Simulation summary

According to LDA, Ni2Ge [Pmmn] has an average DOS within approximately ±0.2 eV of the Fermi level of 0.414 states/eV per atom.
According to MACE-MPA-0 (machine-learned potential), Au2HgGeS2Te2 [Fmm2] has an atomic volume of 28.4 Å^3/atom.
According to rev-vdW-DF2, Sc2S2Se [Immm, orthorhombic] has an effective mass of electrons of 0.44 mₑ.
At the PET-OMat-S (machine-learned potential) level, Nb2RuCo [P4/mmm, tetragonal] shows an elastic stiffness coefficient c44 of 65.50 GPa, a ν (Hill average) of 0.407, a polycrystalline longitudinal elastic wave velocity v_l of 5.179 km/s, an aggregate shear-wave velocity V_S of 2.048 km/s and a Debye temperature (elastic) of 278.1 K.
According to GGA-PBEsol, YNi [Cmcm] has an average DOS within approximately ±0.2 eV of the Fermi level of 0.766 states/eV per atom and an average band velocity magnitude at E_F of 3.718 10⁵ m/s.
According to r²SCAN, NaPS2 [C2/c, monoclinic] (using the NaAsS2 cell parameters) (remark: without LO-TO splitting) has a maximum zone-center phonon frequency (no LO-TO splitting) of 475 cm⁻¹.
At the GGA-PBEsol level, K2PdH6 [Fm-3m, cubic] (remark: doubtful) shows a directional harmonic mean hole mass ⟨1/m_h*⟩⁻¹ of 2.558 mₑ.
According to GGA-PBEsol, FrCsAt2 [P4/mmm, tetragonal] (remark: without LO-TO splitting) has a maximum zone-center phonon frequency (no LO-TO splitting) of 54 cm⁻¹.
According to AM05, RuRh5 [P2/m, monoclinic] has an average DOS within approximately ±0.4 eV of the Fermi level of 1.232 states/eV per atom.
According to r²SCAN, Cu3In2Te2 [R-3m] has an atomic volume of 22.5 Å^3/atom.
According to r²SCAN, Sn2PbSi5 [P-42m, tetragonal] (uniaxially strained by -0.75% along [001]) (remark: doubtful: the gap is so narrow that the bands may be crossed or inverted) has a computed bandgap energy of 0.14 eV.
According to vdW-DF-C09, hexagonal perovskite BaNiO3 (+0.75% (10-10) biaxial strain) has a computed bandgap energy of 0.94 eV.
At the GGA-PBEsol level, SrAuSb [P-6m2] shows a Debye temperature (elastic) of 197.9 K.
At the r²SCAN level, anatase HfO2 shows an atomic volume of 13.8 Å^3/atom. Measurements on HfO2 (P21/c) find a volume of 11.53 Å³/atom (diffraction).
According to HSE, Zn6SeS5 [P-62m, hexagonal] has a ΔH_f of -0.62 eV/atom.
At the evGW@r2SCAN level, ordered Sn0.5Ge0.5O2 [I-4m2, tetragonal] shows a computed minimum vertical band gap of 4.780 eV.
According to GGA-PBEsol, In2Te [C2/m] (-3% biaxial strain in the (001) plane) has a computed bandgap energy of 0.00 eV.
According to LDA, Sc3RuGa3Ge2 [P-62m] has a ΔH_f of -0.77 eV/atom.
According to r²SCAN, CdAg [I41/amd, tetragonal] has an atomic volume of 18.7 Å^3/atom. In experiments on CdAg (Pm-3m), the volume is 18.46 Å³/atom (diffraction).
At the r²SCAN level, Li2O [Pnma] (+2.4% biaxial strain in the (001) plane) shows an ε(0) of 17.3. As measured, unstrained Li2O (Fm-3m) has a static permittivity of 8.8 (polycrystal, 298 K).
According to PET-OMAD-S (machine-learned potential), TaWVC3 [R3, rhombohedral] has a B_0 of 304 GPa.
According to r²SCAN, ScCu2YO4 [P-3m1] has an effective mass of electrons of 0.94 mₑ.
At the GGA-PBEsol level, Ge5SSe3Te [R3m, rhombohedral] (remark: doubtful: it relaxed to a cell whose proportions differ from the given one's by over 8%) shows a lowest q = 0 optical phonon frequency ν_opt (minus sign if imaginary) of 44.01 cm⁻¹.
At the GGA-PBEsol level, Ga5AlP2As4 [R3, rhombohedral] (remark: doubtful) shows a relative permittivity ε_r (electronic contribution, averaged over directions) of 11.46 and a directionally averaged long-wavelength refractive index of 3.385.